Computed values

At the r2SCAN level, intermetallic CaCoNi2Ga4 (space group R-3m, no. 166) ((10-10)-plane biaxial strain: -1.5%) shows an atomic volume of 15.3 Å³ per atom.

At the HISS level, Sr2Pd3CuBi4 (space group P-4m2) (-0.8% uniaxial strain along [100]) shows an atomic volume of 25.2 Å³ per atom.

At the r2SCAN+SOC level, intermetallic IrRh6In (space group P4/mmm, no. 123) (+3% uniaxial strain parallel to [001]) shows an atomic volume of 14.6 Å³ per atom.

According to PET-MAD-S 1.6 (machine-learned potential), intermetallic MgLuPd4In2 (space group R-3m, no. 166) (+0.75% uniaxial strain parallel to [0001]) has an atomic volume of 17.6 Å³ per atom.

According to r2SCAN-L, magnesium pyroarsenate (space group P-1, no. 2) has an atomic volume of 11.9 Å³ per atom. Experimentally, Mg2As2O7 (C2/m) has a volume of 11.77 Å³/atom (diffraction).

According to SevenNet-l3i5 (machine-learned potential), Ba2MgRhO6 (space group Fm-3m) (remark: not the ground state) has an atomic volume of 13.7 Å³ per atom.

According to r2SCAN, Bi2O2S (space group Pnnm) has an atomic volume of 18.1 Å³ per atom.

According to r2SCAN, intermetallic CaAuBi (space group P6_3mc, no. 186) has an atomic volume of 26.3 Å³ per atom. Experiment gives CaAuBi (F-43m) a volume of 26.80 Å³/atom (diffraction).

At the PBEsol level, HfTiGe2O8 (space group I-4, no. 82) ((001)-plane biaxial strain: -0.8%) shows an atomic volume of 9.7 Å³ per atom.

According to r2SCAN+SOC, intermetallic Nb10Pb7 (space group P-31m, no. 162) ((0001)-plane biaxial strain: -0.8%) has an atomic volume of 21.0 Å³ per atom.

At the optB88-vdW level, antifluorite Rb2O (space group Fm-3m) (at 2 GPa) shows an atomic volume of 24.4 Å³ per atom. As measured, Rb2O (Fm-3m) at ambient pressure has a volume of 25.52 Å³/atom (diffraction).

According to BLYP+D3(BJ), selenium (space group R-3m, no. 166) (under an applied pressure of 2 GPa) has an atomic volume of 25.1 Å³ per atom. In the lab, Se (P21/c) at ambient pressure shows a volume of 28.47 Å³/atom (173 K, diffraction).

According to WC, niobium monotelluride (space group P6_3/mmc, no. 194) has an atomic volume of 23.0 Å³ per atom.

At the r2SCAN level, strontium zinc germanide (SrZn4Ge3) (space group P4/mmm, no. 123) shows an atomic volume of 19.2 Å³ per atom.

At the r2SCAN level, intermetallic KSnBi (space group P6_3mc, no. 186) shows an atomic volume of 38.8 Å³ per atom.

At the rVV10 level, C4HClN2S2 (space group P2_1/c, no. 14) shows an atomic volume of 16.0 Å³ per atom. Experiment gives it a volume of 16.40 Å³/atom (100 K, diffraction).